Ga3AlN2P2 (space group P3m1, No. 156), S atom occupying a N lattice site (next to 3 Al and 1 Ga), 1 in 8; DFT (PBE) (remark: doubtful: it includes the strain energy of another functional's geometry); substitution energy E_sub -0.52 eV
In2Al2AsSb3 (space group Pm, No. 6); PET-OMAD-S (machine-learned potential); V/N 30.0 Å³ per atom
Hf3SnO8 (space group Immm), Al substituting for Hf (site 1 of 2), 1 in 6; DFT (PBEsol); substitution energy E_sub 4.75 eV
wurtzite CdTe (space group P63mc), P substituting for Te, 1 in 18; DFT (PBE); theoretical largest energy gap near the Fermi level 0.633 eV; theoretical E_LUMO − E_HOMO 0.000 eV; vs lab value: CdTe (wurtzite, P63mc): band gap = 1.53 eV (nanostructure, micro-photoluminescence)
platinum (110) (space group Fm-3m, No. 225), 4.2 Å film; DFT (PBEsol); average nearest-neighbor distance 2.636 Å; film thickness measured between the outermost atomic centers 2.591 Å; minimum distance between any two atoms 2.591 Å
Zr6FeTeS (space group P-6, No. 174); DFT-LDA; V/N 18.6 Å³ per atom
SnGe5Se6 (space group Pm), neutral Ge vacancy (site 3 of 3), 24-atom cell; DFT (PBEsol); mean radial displacement of the defect's first coordination shell (positive outward) 0.051 Å; greatest distance moved by any host atom 0.228 Å
lanthanum orthoantimonate (010) (space group Pbcn, No. 60), 12.9 Å film; r2SCAN meta-GGA; IP 5.47 eV
bismuth arsenide (100) (space group C2/m, No. 12), 14.4 Å film; DFT (PBEsol); theoretical VBM–CBM gap 0.00 eV
Sn2ZrTiO6 (space group R3m), In substituting for Zr, 1 in 4; DFT (PBE); unit-cell parameter a 5.784 Å; unit-cell parameter c 14.49 Å; average distance from the dopant site to its 3 nearest neighbors 2.100 Å; change in cell volume per atom 0.430 %
Pb3Si2C (space group I-4m2, No. 119), neutral Pb vacancy (next to 4 Si), 30-atom cell; r2SCAN meta-GGA; DOS within ~0.4 eV of E_F 0.230 states/eV per atom
intermetallic ZrScHg6 (space group P-6m2, No. 187); r2SCAN+D3(BJ) (remark: doubtful: it includes the strain energy of another functional's geometry); E_f -0.23 eV/atom
AlBNSb (space group P3m1, No. 156); PET-OMat-S (machine-learned potential); E_f -0.18 eV/atom
β-SrSi2 (space group I41/amd), (110) surface, 4.7 Å film; SevenNet-0 (machine-learned potential); surface energy γ 0.53 J/m^2
TlAlPAs (space group P3m1, No. 156); PET-MAD-S 1.6 (machine-learned potential); V/N 25.2 Å³ per atom
β-indium monoselenide; PBE+D3(BJ); theoretical minimum direct energy gap 0.357 eV; vs lab value: band gap = 1.34 eV (as the energy of the lowest free exciton, at 17 K, by optical absorption, on a single crystal)
GeSc2SeTe3 (010) (space group Imm2, No. 44), 8.8 Å film; revPBE; IP 4.52 eV
nickel gold aluminum antimonide (Ni2AuAlSb2) (space group R3m, No. 160); MACE-MPA-0 (machine-learned potential); E_f -0.24 eV/atom
Ta2Nb2Se3STe4, sheet; DFT (PBE); work function Φ 5.10 eV
intermetallic CoAgSn2 (010) (space group Pmn21, No. 31), 6.9 Å film; DFT (PBE); surface energy γ 0.58 J/m^2
intermetallic SrPd5 (space group P6/mmm, No. 191); DFT (PBE); V/N 19.1 Å³ per atom; vs lab value: volume = 18.66 Å³/atom (diffraction)
In2AlNSb2 (space group I-4m2), (100) surface, 6.2 Å film; DFT (PBE); work function Φ 4.41 eV
Ta5MoC6 (space group C2/m); DFT (PBEsol); unit-cell parameter a 10.36 Å; length of lattice vector b 3.129 Å; unit-cell parameter c 8.844 Å; volumetric mass density 13.73 g cm⁻³; average nearest-neighbor distance 2.196 Å; lattice angle β of the conventional cell 115.2 degrees
Hf2Ti2NbC4N (space group Imm2, No. 44); SevenNet-0 (machine-learned potential); V/N 11.3 Å³ per atom
Pb3S2Se (010) (space group Immm, No. 71), 6.0 Å film; HSEsol; theoretical minimum direct energy gap 1.964 eV
magnesium cadmium sulfide (MgCdS2) (space group R3m, No. 160), (11-20) surface plane, 6.1 Å film; r2SCAN meta-GGA; average nearest-neighbor distance 2.415 Å; film thickness measured between the outermost atomic centers 4.419 Å; minimum distance between any two atoms 2.367 Å
barium platinum silicide (BaPtSi), thin (001)-oriented layer, about 10 Å thick (on the ordered crystal's own axes); DFT-LDA; DOS within ~0.2 eV of E_F 0.523 states/eV per atom
GeCr2SiTe6 (space group R3, No. 146), free-standing 2D crystal, 1 layer; HSEsol; total magnetic moment per atom 0.60 Bohr magnetons per atom
iridium platinum silicide (IrPtSi2) (space group Pmc21, No. 26), (010) surface plane, 18.1 Å film; optB88-vdW (remark: doubtful: it includes the strain energy of another functional's geometry); surface energy γ 2.32 J/m^2
GeSi3C3Sn (space group P3m1, No. 156), Sb atom occupying a Ge lattice site, 1 in 4; PET-OMat-S (machine-learned potential); substitution energy E_sub 1.14 eV
KHgAs (space group P63/mmc), (11-20) surface, 6.8 Å film; r2SCAN meta-GGA; electron affinity (EA) 3.58 eV
intermetallic W2CuAl5 (space group P4/mmm, No. 123), Ge atom occupying an Al lattice site (next to 6 Al, 2 Cu and 4 W), 1 in 20; DFT (PBEsol); DOS within ~0.4 eV of E_F 0.210 states/eV per atom